First-principles data

With DFT (PBEsol), we obtain for Ga₂AlBN₄ (space group P3m1) (remark: without LO-TO splitting) a highest phonon wavenumber at q = 0 (without LO–TO splitting) of 1098 1/cm.

With HSE06 hybrid DFT, we obtain for RbF₂ (space group I4/mmm) (+3% uniaxial strain parallel to [100]) (remark: without LO-TO splitting) a highest phonon wavenumber at q = 0 (without LO–TO splitting) of 431 1/cm.

With DFT (PBEsol), we obtain for BaWSe4 (space group I41/amd) (remark: without LO-TO splitting) a highest phonon wavenumber at q = 0 (without LO–TO splitting) of 318 1/cm.

With r2SCAN meta-GGA, we obtain for CdGa₂GeAs₄ (space group I4̄2m) (remark: without LO-TO splitting) a highest phonon wavenumber at q = 0 (without LO–TO splitting) of 269 1/cm.

With DFT (PBEsol), we obtain for Ag₂AuIn (space group P4/mmm) (with the lattice vectors of Pd₂AuIn) (remark: without LO-TO splitting) a highest phonon wavenumber at q = 0 (without LO–TO splitting) of 199 1/cm.

Calculations on Hf₂MoAg (space group P4/mmm) with DFT (PBEsol) (remark: without LO-TO splitting) yield a highest phonon wavenumber at q = 0 (without LO–TO splitting) of 199 1/cm.

With r2SCAN meta-GGA, we obtain for Sr₂CoAuP (space group P4/mmm) (remark: without LO-TO splitting) a highest phonon wavenumber at q = 0 (without LO–TO splitting) of 622 1/cm.

With DFT (PBEsol), we obtain for VFeCoGe (space group F4̄3m) (with the lattice vectors of VFeCoSi) (remark: without LO-TO splitting) a highest phonon wavenumber at q = 0 (without LO–TO splitting) of 272 1/cm.

With SevenNet-l3i5 (machine-learned potential), we obtain for NiCoGe₂Si₂ (space group R3m) (remark: without LO-TO splitting) a highest phonon wavenumber at q = 0 (without LO–TO splitting) of 359 1/cm.

With PET-OMat-S (machine-learned potential), we obtain for dinickel boride (space group P6₃/mmc) (with the lattice vectors of Pt₂B) (remark: without LO-TO splitting) a highest phonon wavenumber at q = 0 (without LO–TO splitting) of 440 1/cm.

With MACE-MPA-0 (machine-learned potential), we obtain for TaFe₂Ga (space group Fm3̄m) (remark: without LO-TO splitting) a highest phonon wavenumber at q = 0 (without LO–TO splitting) of 248 1/cm.

Calculations on LaLuV₂O₈ (space group I4̄m2) (ε_biax = -0.5% in the (001) plane) with DFT (PBEsol) (remark: without LO-TO splitting) yield a highest phonon wavenumber at q = 0 (without LO–TO splitting) of 906 1/cm.

Calculations on PdAlTe₄ (space group C2/m) (-2.4% biaxial (001) strain at constant perpendicular cell length) with DFT (PBEsol) (remark: without LO-TO splitting) yield a highest phonon wavenumber at q = 0 (without LO–TO splitting) of 301 1/cm.

Calculations on stannite Cu₂ZnSiTe₄ (ε_biax = +2.4% in the (100) plane) with DFT (PBEsol) (remark: without LO-TO splitting) yield a highest phonon wavenumber at q = 0 (without LO–TO splitting) of 338 1/cm.

With PET-OMAD-S (machine-learned potential), we obtain for Zr₅VN₆ (space group P3̄m1) (remark: not the ground state; without LO-TO splitting) a highest phonon wavenumber at q = 0 (without LO–TO splitting) of 577 1/cm.

Calculations on Ag₂CdSnSTe₃ (space group Cm) (-3% strain along the [010] axis, no transverse cell relaxation) with PET-OMat-S (machine-learned potential) (remark: without LO-TO splitting) yield a highest phonon wavenumber at q = 0 (without LO–TO splitting) of 280 1/cm.

Calculations on HfThI₈ (space group I4̄m2) with r2SCAN meta-GGA (remark: without LO-TO splitting) yield a highest phonon wavenumber at q = 0 (without LO–TO splitting) of 158 1/cm.

Calculations on Nb₂Co (space group I4/mcm) with HSE06 hybrid DFT (remark: without LO-TO splitting) yield a highest phonon wavenumber at q = 0 (without LO–TO splitting) of 318 1/cm.

Calculations on Sr₃Sn₂O₇ (space group Cmmm) with r2SCAN meta-GGA (remark: without LO-TO splitting) yield a highest phonon wavenumber at q = 0 (without LO–TO splitting) of 791 1/cm.

As measured, unstrained CdTiO3 (R-3) has a highest zone-centre phonon of 694 cm⁻¹ (powder, Raman spectroscopy). Calculations on CdTiO3 (space group Cmc21) (on the lattice of ZnTiO3) with r2SCAN meta-GGA (remark: without LO-TO splitting) yield a highest phonon wavenumber at q = 0 (without LO–TO splitting) of 762 1/cm.

With CHGNet 0.3.0 (machine-learned potential), we obtain for D1a WNi₄ (remark: without LO-TO splitting) a highest phonon wavenumber at q = 0 (without LO–TO splitting) of 213 1/cm.

Calculations on 1T-niobium diselenide (-0.75% uniaxial strain parallel to [11̄00]) with GFN1-xTB (tight binding) (remark: without LO-TO splitting) yield a highest phonon wavenumber at q = 0 (without LO–TO splitting) of 274 1/cm.

With DFT (PBEsol), we obtain for CaZnCu (space group P4/nmm) (remark: without LO-TO splitting) a highest phonon wavenumber at q = 0 (without LO–TO splitting) of 197 1/cm.

Calculations on TaNi₆Sn (space group P4/mmm) (ε_biax = +1% in the (110) plane) with PET-OMat-S (machine-learned potential) (remark: without LO-TO splitting) yield a highest phonon wavenumber at q = 0 (without LO–TO splitting) of 242 1/cm.